DFT results

| Formula | Symmetry | Case | Theory | Remark | Result | measured |
|---|---|---|---|---|---|---|
| SnPtS2Te2 | - | two-dimensional (2D) nanosheet | DFT-PBE | doubtful | ionization potential 4.41 eV | - |
| Ge7Si5 | Cm | -1.2% biaxial strain in the (001) plane | GFN1-xTB (tight binding) | - | elastic strain energy 2.773 meV per atom; mean in-plane stress (negative in compression) -1.630 GPa | - |
| Sr2HfTiO6 | Amm2 | +1.5% biaxial strain in the (100) plane | MACE-MPA-0 (machine-learned potential) | - | elastic strain energy 4.267 meV per atom; mean in-plane stress (negative in compression) 3.241 GPa | - |
| InBNP | P-6m2 | - | PBE+D3(BJ) | - | K0 68 GPa | - |
| W5Co | Cmmm | at 2.5 GPa | DFT-PBEsol | - | largest W–ligand distance in the first coordination shell 3.158 Å; volumetric strain -0.817 % | - |
| Ba2AlTaO6 | P4/mmm | -1% biaxial strain in the (001) plane | DFT-r2SCAN | doubtful | directional harmonic mean hole mass ⟨1/mh*⟩⁻¹ 1.374 m0 | - |
| ZrMoC2 | R-3m | -3.6% uniaxial strain along [0001] | optB88-vdW | - | density of states within about 0.2 eV of the Fermi energy 0.366 states/eV per atom; avg. Fermi velocity vF 4.680 10⁵ m/s; elastic strain energy 20.68 meV per atom; stress along the uniaxial loading direction (positive for tension) -15.92 GPa | - |
| AlB12C2 | R-3m | - | DFT-r2SCAN | - | density of states within about 0.4 eV of the Fermi energy 0.131 states/eV per atom | - |
| SnCuO2 | P4mm | at 3 GPa | DFT (LDA) | - | volume per atom 13.5 A^3/atom | - |
| anatase TiO2 | I41/amd | started as C2/c | DFT-PBEsol | - | lowest Γ-point phonon frequency excluding acoustic modes (imaginary reported as negative) 140.0 cm-1; ⟨ε∞⟩ 6.716; mean long-wavelength refractive index 2.592; refractive index difference ne − no -0.113 | electronic permittivity 6.25 (anatase, at 600 nm), refractive index 2.52 (anatase, mean index), size of the birefringence 0.073 (anatase, at 589 nm, uniaxial negative) |
| β-RuTa | - | - | revPBE | - | density of states within about 0.2 eV of the Fermi energy 1.484 states/eV per atom; avg. Fermi velocity vF 3.500 10⁵ m/s | - |
| ZrO2 | I41/amd | on the lattice of TiO2 | SevenNet-0 (machine-learned potential) | without LO-TO splitting | ω_max(Γ) 883 cm-1 | unstrained ZrO2 (monoclinic, P21/c): highest zone-centre phonon 753 cm⁻¹ (powder, Raman spectroscopy) |
| Li4AgCl5 | R-3m | +1% uniaxial strain along [11-20] | DFT-PBE | - | volume per atom 18.2 A^3/atom | - |
| PdSi | F-43m | - | DFT-PBE | - | calculated density 5.503 g/cc; mean nearest-neighbour distance 2.362 Å; length of lattice vector a 5.455 Å; smallest separation between any palladium atom and another atom 2.362 Å | PdSi (MnP type, Pnma): density 7.693 g/cm³ (X-ray density) |
| WMo3 | P2/m | +3% biaxial strain in the (001) plane, other dimensions held | EAM (force field) | - | elastic strain energy 54.49 meV per atom; mean in-plane stress (negative in compression) 17.26 GPa | - |
| Al7P4As2Sb | Cm | - | SevenNet-l3i5 (machine-learned potential) | - | volume per atom 22.7 A^3/atom | - |
| KCrO2 | C2/m | - | RPBE | - | largest local magnetic moment (spin contribution) 2.665 μB | - |
| Sr2Co2O5 | P4/mmm | spins alternating (100) planes | DFT-PBE | - | net magnetic moment μ 0.05 Bohr magnetons per atom | - |
| GeC7 | P-6m2 | - | GFN1-xTB (tight binding) | - | volume per atom 11.4 A^3/atom | - |
| ordered InP0.6As0.4 | R3m | at 1.5 GPa | DFT-PBEsol | - | volumetric strain -2.251 % | - |
| Cs3TiF7 | P4/mbm | -2.4% biaxial strain in the (001) plane | DFT-PBE | doubtful | effective mass of electrons 8.49 m0 | - |
| Nb2CoInS2 | Pm | - | PET-OMat-S (machine-learned potential) | - | lowest Γ-point phonon frequency excluding acoustic modes (imaginary reported as negative) 88.62 cm-1 | - |
| AlInGa2As4 | P-4m2 | -0.75% uniaxial strain along [110] | DFT-PBEsol | - | volume per atom 24.1 A^3/atom | - |
| Ba2ScNbO6 | P4/mmm | -0.5% uniaxial strain along [110] | SevenNet-0 (machine-learned potential) | - | volume per atom 14.5 A^3/atom | - |